Computed values

- PdGeS3 (C2/m, monoclinic): DFT-r2SCAN r²SCAN bandgap excluding SOC 1.35 eV
- Sr2LaTaO6 (P21/c): DFT-r2SCAN r²SCAN bandgap excluding SOC 4.31 eV
- TlInSiF6 (P3m1): DFT-r2SCAN r²SCAN bandgap excluding SOC 4.38 eV
- K2Be2SnF8 (R-3m): DFT-r2SCAN r²SCAN bandgap excluding SOC 5.03 eV
- HfTcPtAl (F-43m, cubic): DFT-r2SCAN r²SCAN bandgap excluding SOC 0.12 eV
- K2LiScCl6 (P21/c, monoclinic): DFT-r2SCAN r²SCAN bandgap excluding SOC 4.40 eV
- HgSnBrCl (Pm, monoclinic): DFT-r2SCAN r²SCAN bandgap excluding SOC 1.41 eV
- Rb6MgF8 (Fm-3m, cubic): DFT-r2SCAN r²SCAN bandgap excluding SOC 5.59 eV
- Cs2KGaI4 (P2/m, monoclinic): DFT-r2SCAN r²SCAN bandgap excluding SOC 3.36 eV
- KNaTe (Pnma): DFT-r2SCAN r²SCAN bandgap excluding SOC 2.72 eV
- CaAgVO4 (P21/m, monoclinic): DFT-r2SCAN r²SCAN bandgap excluding SOC 3.11 eV
- C3H9Cl3GaOP (Cc, monoclinic): DFT-r2SCAN r²SCAN bandgap excluding SOC 5.63 eV
- BaCaCdAs2 (Cmc21, orthorhombic): DFT-r2SCAN r²SCAN bandgap excluding SOC 1.08 eV
- BaMgSiS4 (P21/m): DFT-r2SCAN r²SCAN bandgap excluding SOC 2.98 eV
- ordered Cd0.5Zn0.5Se0.5S0.5 (P3m1, trigonal): DFT-r2SCAN r²SCAN bandgap excluding SOC 1.15 eV [measured: Cd0.5Zn0.5Se0.5S0.5 (wurtzite, P63mc): band gap 2.45 eV (film, 300 K, optical transmission)]
- C10H5BrF6O3S (P-1, triclinic): DFT-r2SCAN r²SCAN bandgap excluding SOC 3.22 eV
- C18H18OSi (P21, monoclinic): DFT-r2SCAN r²SCAN bandgap excluding SOC 3.29 eV
- Rh2O3(II)-type gallium(III) oxide: DFT-r2SCAN r²SCAN bandgap excluding SOC 3.25 eV [measured: Ga2O3 (C2/m): band gap 4.7 eV (approximate value)]
- Rb2WO2F4 (C2/m): DFT-r2SCAN r²SCAN bandgap excluding SOC 2.86 eV
- CsKTiSeS2 (C2/m, monoclinic): DFT-r2SCAN r²SCAN bandgap excluding SOC 1.53 eV
- Na2CeBr6 (P-31c): DFT-r2SCAN r²SCAN bandgap excluding SOC 1.50 eV
- RaZnH4 (Pnma, orthorhombic): DFT-r2SCAN r²SCAN bandgap excluding SOC 3.61 eV
- SrTi4(AsO4)6 (R-3, rhombohedral): DFT-r2SCAN r²SCAN bandgap excluding SOC 3.56 eV
- TlBiMgBr6 (P-31c, trigonal): DFT-r2SCAN r²SCAN bandgap excluding SOC 3.31 eV